First-principles data

galena (PbS) [Fm-3m] by r2SCAN => formation energy per atom -0.67 eV/atom; vs experiment: formation enthalpy = -100.4 kJ/mol (298 K)
CuBe2InSe4 [I-42m] by HSE06 => formation energy per atom -0.72 eV/atom
TaW5O18(NO2) [Cm] by r2SCAN+U => formation energy per atom -2.05 eV/atom
ReSi2 [I4/mmm] by r2SCAN => formation energy per atom -0.15 eV/atom; vs experiment: formation enthalpy = -16.6 kcal/mol, or -0.24 eV/atom (tetragonal)
V2MoO8 [Cmm2], spin-unpolarized by r2SCAN+rVV10 => formation energy per atom -2.23 eV/atom
A15 Nb3Al [Pm-3n] by r2SCAN => formation energy per atom -0.22 eV/atom; vs experiment: formation enthalpy = -77 kJ/mol (powder, 298 K, Knudsen effusion vapour pressure)
Zr4O5N2 [I4cm] by r2SCAN => formation energy per atom -3.13 eV/atom
SiP [I4/m] by r2SCAN => formation energy per atom -0.15 eV/atom; vs experiment: SiP (Cmc21): formation enthalpy = -61.9 kJ/mol (298 K)
LaBiO3 [R-3] by HSE06 => formation energy per atom -2.29 eV/atom
perovskite SrHfS3 [Pnma] by r2SCAN+rVV10 => formation energy per atom -2.11 eV/atom
Mg4TiN4 [P-1] by r2SCAN => formation energy per atom -1.17 eV/atom
LiYMg2Cd4Te8 [P-3m1] by r2SCAN+rVV10 => formation energy per atom -0.87 eV/atom